Q: What does r2SCAN give for YGa4N5 [C2/m]?
A: The cell volume per atom is 11 Å^3/atom.

Task: estimate the SevenNet-l3i5 (machine-learned potential) result for fluorite-type CoSi₂ ((111) biaxial strain, ε = -1%).
Answer: lowest optical phonon frequency at Γ (imaginary shown as negative) 288.9 1/cm

Task: estimate the PBE result for TiWIn₆ [C2/m, monoclinic].
Answer: cell volume per atom 21 Å^3/atom

Task: estimate the r2SCAN result for zinc blende BAs (sheared by +2.25% between the [110] and [001] axes).
Answer: orientationally averaged effective hole mass (harmonic average) 0.220 m0, E(ε) − E(0) 3.410 meV atom⁻¹ and shear stress 3.536 GPa

Task: estimate the EAM (force field) result for AgAl₅ [Pmmn, orthorhombic] (under 1.5 GPa).
Answer: cell volume per atom 17 Å^3/atom

Q: What does PBE give for V₅Pd₉P₇ [Amm2, orthorhombic]?
A: The maximum site-projected spin moment is 1.420 μ_B.

Q: What does PBE give for TaNbSe₅ [Pm, monoclinic]?
A: The cell volume per atom is 29 Å^3/atom.

Q: What does PBEsol give for HfSn₃O₈ [P2/m, monoclinic] ((001) biaxial strain, ε = -1.2%)?
A: The orientationally averaged effective hole mass (harmonic average) is 1.590 m0, the E(ε) − E(0) is 3.185 meV atom⁻¹ and the mean in-plane normal stress in the tension-positive convention is -3.199 GPa.

Q: What does revTPSS give for AlPO₄ [I4̄, tetragonal]?
A: The calculated E_gap is 6.2 eV.
When AlPO4 (phase not stated) is measured, the optical gap is 8.1 eV.

Q: What does LDA give for Ru4C [Pm-3m]?
A: The density of states at the Fermi energy is 1.223 states/eV per atom.

Q: What does HSE06@PBE give for a 2D sheet of W₂MoS₄Se₂ (biaxially strained in plane by +1%)?
A: The calculated direct band gap is 2.226 eV.

Q: What does PET-OMat-S (machine-learned potential) give for MnNiSb6 [C2/m]?
A: The cell volume per atom is 25 Å^3/atom.

Task: estimate the PBEsol result for Al₂PAs [F4̄3m, cubic] (cell parameters taken from Ga₂PAs).
Answer: mean nearest-neighbor separation 2.386 Å and average of the 4 shortest interatomic distances from the Al site 2.402 Å

Q: What does MACE-MPA-0 (machine-learned potential) give for CuS [P42/mmc] (+1.6% uniaxial strain along [100])?
A: The E(ε) − E(0) is 0.961 meV atom⁻¹ and the applied uniaxial stress (σ > 0 for tension) is 1.077 GPa.

Q: What does MACE-MPA-0 (machine-learned potential) give for Ag₂ZnTiO₄ [P3̄m1, trigonal]?
A: The c44 is 17.73 GPa.

Q: What does MACE-MPA-0 (machine-learned potential) give for tetragonal CuMnAs ((001) biaxial strain, ε = -3%)?
A: The E(ε) − E(0) is 6.537 meV atom⁻¹ and the mean in-plane normal stress in the tension-positive convention is -2.648 GPa.

Q: What does PBEsol give for HfZrTi₂O₈ [Imm2, orthorhombic] (under biaxial strain of +1.6% in the (001) plane, other dimensions fixed)?
A: The mean nearest-neighbor separation is 1.976 Å, the shortest center-to-vertex distance in the Hf coordination polyhedron is 2.080 Å and the first-shell Hf bond distance (max.) is 2.097 Å.

Task: estimate the PBE result for a sheet of TiSnSSe3 (+2% uniaxial strain along a shortest lattice vector) (remark: doubtful).
Answer: E(ε) − E(0) 2.912 meV atom⁻¹

Q: What does PBEsol give for ZrSiO₄ [P4̄2₁m, tetragonal] (under 2.5 GPa)?
A: The cell volume per atom is 10 Å^3/atom.
When ZrSiO4 (I41/amd) at ambient pressure is measured, the volume is 10.94 Å³/atom (diffraction).

Q: What does PBE give for NaAlSi [P4/nmm] (-0.5% biaxial strain in the (110) plane)?
A: The cell volume per atom is 21 Å^3/atom.
Experimentally, unstrained NaAlSi (P4/nmm) has a volume of 21.03 Å³/atom (diffraction).

Q: What does r2SCAN give for AlB2-type TiB2 [P6/mmm]?
A: The density of states at the Fermi energy is 0.136 states/eV per atom, the shear modulus (VRH average) is 268.7 GPa, the aggregate Young's modulus Y (VRH) is 599.9 GPa, the c11 is 679.4 GPa, the c12 is 67.00 GPa and the c13 is 101.6 GPa.
As measured, it has a shear modulus of 255 GPa (polycrystal, 293 K, evaluated trend of published measurements), a Young's modulus of 551 GPa (298 K), a C11 of 671 GPa (hexagonal), a C12 of 48 GPa (single crystal, dynamic resonance) and a C13 of 95.25 GPa (single crystal, 300 K).

Task: estimate the r2SCAN result for Sb4Bi3Br3 [C2/m] (at 4 GPa).
Answer: calculated E_gap 0.0 eV

Task: estimate the PBE result for ZrW₂Mo [P2/m, monoclinic] (under 10 GPa).
Answer: first-shell Zr bond distance (max.) 2.796 Å and (V − V0)/V0 -4.130 %

Q: What does r2SCAN give for Ag3Cu3Sn2 [Pmm2] (remark: doubtful: it includes the strain energy of another functional's geometry)?
A: The ΔEf is 0.1 eV atom⁻¹.